Computed values

CaLaPd5P2 (space group P4/mmm), Sr substituting for Ca, 1 in 4 by vdW-DF2 (remark: doubtful: it includes the strain energy of another functional's geometry) -> substitution energy 0.51 eV
MgZn4Se5 (space group I-4), neutral Se vacancy (next to 4 Zn), 30-atom cell by HSE06 hybrid DFT -> theoretical widest gap near the Fermi level 2.418 eV, theoretical gap between filled and empty levels 2.418 eV
Ba3 Cu2 O5 (space group #71) by MACE-MPA-0 (machine-learned potential) -> shear modulus (Hill average) 44.93 GPa, Young's modulus (Hill average) 115.0 GPa, Poisson's ratio (Hill average) 0.280, longitudinal speed of sound in a polycrystal 4.893 km/s, transverse speed of sound in a polycrystal 2.706 km/s, elastic Debye temperature 350.8 K
Al1 Au2 Ca1 (space group #166), (11-20) surface plane, 4.5 Å film by r2SCAN meta-GGA -> mean distance to the nearest neighbour 2.644 Å, distance between the film's outermost nuclei 2.765 Å, shortest distance between two atoms 2.571 Å
Ni1 Rh3 (space group #47) by PET-OMat-S (machine-learned potential) -> volume 13.3 Å³/atom
Ag1 Al1 Cd2 Se4 (space group #121) by PET-MAD-S 1.6 (machine-learned potential) -> volume 26.6 Å³/atom
Hf1 In1 Ir1 (space group #189), neutral Ir antisite on the In site, 27-atom cell, from the pure elements by MACE-MPA-0 (machine-learned potential) -> defect formation energy 0.02 eV
Ta4Ir (space group I4/m) by r2SCAN meta-GGA -> energy of formation -0.34 eV/atom
Hf2S2SeTe (space group P1), P substituting for S (site 2 of 4), 1 in 8 by optB88-vdW -> density of states within about 0.4 eV of the Fermi level 0.228 states/eV per atom
Co4 Ta1 W1 (space group #186) by r2SCAN+rVV10 -> energy of formation 0.05 eV/atom
Mg8 Y1 Zn4 (space group #12), neutral Y vacancy defect, 52-atom cell by HISS -> density of states within about 0.4 eV of the Fermi level 0.293 states/eV per atom
UCuPO (space group P4/nmm), (100) surface, 5.6 Å film by rVV10 -> surface energy 1.56 J/m2
Al3 Ge1 Pt4 Y2 (space group #115) by vdW-DF-cx -> density of states within about 0.4 eV of the Fermi level 0.462 states/eV per atom
Cd4 Se5 Te1 Zn2 (space group #156), Br at the Se position (site 2 of 5), 1 in 15 by SG4 -> theoretical gap between filled and empty levels 0.000 eV
Ti5In (space group P-62m) by HSE06 hybrid DFT -> theoretical band gap 0.00 eV
D019 WIr3 (space group #194), Zr at the W position, 1 in 6 by r2SCAN meta-GGA -> lattice constant a 5.527 Å, lattice constant c 4.417 Å, mean distance from the doped site to its 12 nearest neighbours 2.784 Å, change in volume per atom 1.144 %
Cu1 S2 Se1 Y4 (space group #10), Sc at the Y position (next to 2 Cu, 3 S and 1 Se), 1 in 16 by r2SCAN meta-GGA -> substitution energy 0.44 eV
Au3 Ca2 Sr1 (space group #123) by PET-MAD-S 1.6 (machine-learned potential) -> energy of formation -0.80 eV/atom
Sr1 Te2 (space group #140) by HSE06 hybrid DFT -> theoretical widest gap near the Fermi level 0.973 eV, theoretical gap between filled and empty levels 0.973 eV
Cr1 N5 Nb2 Ta2 (space group #107), (110) surface plane, 6.5 Å film by r2SCAN+rVV10 (remark: not the ground state; doubtful: it includes the strain energy of another functional's geometry) -> surface energy 1.83 J/m2
Au1 Pt3 (space group #221), Co at the Au position, 1 in 8 by r2SCAN meta-GGA -> density of states within about 0.4 eV of the Fermi level 0.957 states/eV per atom, spin polarisation near the Fermi level -5.60 %, net spin moment of the cell 3.136 μB, largest spin moment on one atom 2.356 μB
Si2 Sr1 (space group #166), neutral H at an interstitial site, 24-atom cell by r2SCAN meta-GGA -> largest shift of a host atom 0.189 Å
Al1 Cu4 Zn4 (space group #139), (100) surface plane, 7.8 Å film by DFT (PBEsol) -> work function 4.26 eV
CoSb2F12 (space group P-1) by r2SCAN+rVV10 -> net moment 0.20 μB/atom
Cu6 Ir1 (space group #2) by HSE06 hybrid DFT -> density of states within about 0.4 eV of the Fermi level 0.354 states/eV per atom
Pb4 S6 Se1 Sn3 (space group #8), neutral Pb vacancy defect (site 4 of 4), 42-atom cell, from the pure elements by DFT (PBEsol) (remark: doubtful) -> defect formation energy 1.07 eV
Bi1 Cs2 F6 (space group #164), (10-10) surface plane, 5.6 Å film by r2SCAN+SOC (remark: doubtful: it includes the strain energy of another functional's geometry) -> surface energy 0.19 J/m2
α-GeSe (space group #62), Fe at the Ge position, 1 in 16 by DD-PBE0 -> theoretical widest gap near the Fermi level 1.034 eV, theoretical gap between filled and empty levels 1.034 eV, net spin moment of the cell 4 μB, largest spin moment on one atom 3.326 μB; vs experiment: undoped GeSe (Pnma): band gap 1.2 eV (optical)
Au1 La1 Si1 (space group #194), neutral Si vacancy defect, 24-atom cell by DFT (PBEsol) -> density of states within about 0.4 eV of the Fermi level 0.642 states/eV per atom
TbB6 (space group Pm-3m), (111) surface, 9.4 Å film by DFT (PBEsol) -> theoretical band gap 0.00 eV
Cu1 La1 Mg1 Zn1 (space group #216), Ag at the Mg position, 1 in 8 by SevenNet-l3i5 (machine-learned potential) -> substitution energy 0.25 eV
Ca2Ga2O5 (space group Ima2), Pb substituting for Ca, 1 in 8 by DFT-LDA (remark: doubtful: it includes the strain energy of another functional's geometry) -> substitution energy 4.71 eV